Si7C (space group Amm2) (-3.6% biaxial strain in the (001) plane, other dimensions held) was studied in PBE, where its calculated band-gap energy equals 0.00 eV.
cubic CaHfO3 was studied in PBE (remark: doubtful), where its hole eff. mass (directional harmonic avg.) equals 1.310 m_0.
monoclinic LiFeS2O8 (space group C2/m) (biaxial ε∥ = +0.75%, (100) plane) was studied in PBE+U, where its largest local spin magnetic moment μ_spin equals 4.176 Bohr magnetons. Measurements on unstrained LiFeS2O8 (P21/c) find an ordered moment of 4.33 μB (for Fe, 1.85 K, neutron powder diffraction).
Cu3Au-type La3In was studied in PBE, where its lattice constant a equals 5.077 Å, its volumetric mass density equals 6.743 g/cm3, its average nearest-neighbour interatomic distance equals 3.590 Å, its distance from lanthanum to the closest atom in its first coordination shell equals 3.590 Å and its longest La bond length in the first coordination shell equals 3.590 Å. Measurements on it find a = 5.07 Å (L1_2).